First-principles data

| Compound | Symmetry | System | expt. | Method | Remark | ω_max(Γ) [cm⁻¹] |
|---|---|---|---|---|---|---|
| Nb2SeTe3 | P3m1 | - | - | PBE+D3(BJ) | without LO-TO splitting | 270 |
| B2PN | - | two-dimensional crystal | - | MACE-MPA-0 (machine-learned potential) | doubtful: it relaxed to a cell whose proportions differ from the given one's by over 8%; without LO-TO splitting | 952 |
| CsCl-type ZnLa | - | -3% (111) biaxial strain, out-of-plane dimension fixed | - | GGA-PBE | without LO-TO splitting | 134 |
| ScTaS2 | P-6m2 | - | - | GGA-PBE | without LO-TO splitting | 407 |
| YGaAl2N4 | P3m1 | - | - | GGA-PBE | without LO-TO splitting | 784 |
| alpha-GeTe | R3m | -1% biaxial strain in the (0001) plane | unstrained GeTe (rhombohedral ferroelectric, R3m): highest zone-centre phonon 127 cm⁻¹ (Raman scattering) | GGA-PBEsol | without LO-TO splitting | 123 |
| BiNiRhLi | F-43m | - | - | MACE-MPA-0 (machine-learned potential) | without LO-TO splitting | 326 |
| BiSb3S6 | R3m | - | - | PET-OMat-S+D3(BJ) (machine-learned potential) | without LO-TO splitting | 292 |